Computed values

| Crystal | Symmetry | System | measured | Theory | Remark | Magnetic moment per atom [Bohr magnetons per atom] |
|---|---|---|---|---|---|---|
| VGaCGe | R3m | - | - | PBEsol | - | 0.10 |
| VCr2AlO6 | R3 | - | - | HSE06 | not the ground state | 0.80 |
| SnVAs₂Cl₂ | P2/m | 2 GPa | - | rVV10 | - | 0.14 |
| L21 MnCo₂Si | - | [110], [001] shear strain component = +6.75% | unstrained MnCo2Si (L2_1 Heusler, Fm-3m): saturation moment per atom 1.23 μB | AM05 | - | 1.25 |
| vanadium(III) chloride | - | two-dimensional structure, in the CrCl₃ lattice | - | PBE | - | 0.50 |
| NiCoHfSi₂ | C2 | - | - | PBE | - | 0.04 |
| VCuRbN₂ | P-4m2 | in the KCuVN₂ lattice | - | PBEsol | - | 0.17 |
| TlV₇O₁₂ | C2/m | - | - | r2SCAN | - | 0.60 |
| FeNi | P-6m2 | [1-100], [0001] shear strain component = +4.5% | unstrained FeNi (alloy, Fm-3m): saturation moment per atom 1.64 μB (magnetic induction) | optB88-vdW | - | 1.55 |
| TiVO4 | Cmmm | -3% uniaxial strain along [010] | - | PBE | - | 0.17 |
| Al₂DyLaO₆ | R32 | - | - | PBEsol | - | 0.50 |
| MnNaAs | P4/nmm | - | - | r²SCANh | - | 0.00 |
| gamma′-Fe₂Ni₂N | - | - | - | PBE | - | 1.19 |
| Ta₃Cr₂HfN₆ | Pmm2 | - | - | r2SCAN | - | 0.48 |
| Ga₉CoY | P6₃/mmc | - | - | PBE | - | 0.00 |
| MoCrTaC₃ | P3m1 | (0001) in-plane biaxial strain of +1% | - | PBE | - | 0.28 |
| TlEuSSe | R3m | - | - | revPBE | - | 1.53 |
| Ba2FeNbO6 | I4/mmm | - | - | PBE | - | 0.50 |
| Sr2ScReO6 | Fm-3m | +0.75% biaxial strain in the (001) plane | - | PBEsol | doubtful | 0.07 |
| In₂Cu₂O₅ | P6₃/mmc | - | - | LAK | - | 0.22 |
| Ti₃WO₈ | C222 | - | - | PW91 | - | 0.12 |
| Fe₂CuF₆ | P4₂/mnm | - | - | PBE+U | - | 0.00 |
| TiMnGe | Ima2 | - | - | PBE | - | 0.42 |
| antiperovskite SnCo₃C | Pm-3m | (001) in-plane biaxial strain of +2.4% | - | PBEsol | - | 0.35 |
| MnCdTe₂ | R3m | 1.5 GPa | - | PBEsol | - | 1.25 |
| TaNb₂TiO₈ | Pm | - | - | PBE | - | 0.06 |
| HCrO₂ | I4/m | - | - | r2SCAN | - | 0.75 |
| Fe₂RbO₆ | Fd-3m | in the RbOs₂O₆ lattice | - | PBEsol | - | 0.78 |
| Mn₄BiY₃O₁₄ | R-3m | - | - | r2SCAN | - | 0.55 |
| NiPtCoCu | Pmmm | - | - | rev-vdW-DF2 | - | 0.66 |
| CrNb₂P | C2 | - | - | PBE | - | 0.00 |
| CoCu | P-6m2 | -1% uniaxial strain along [11-20] | - | r2SCAN | - | 0.91 |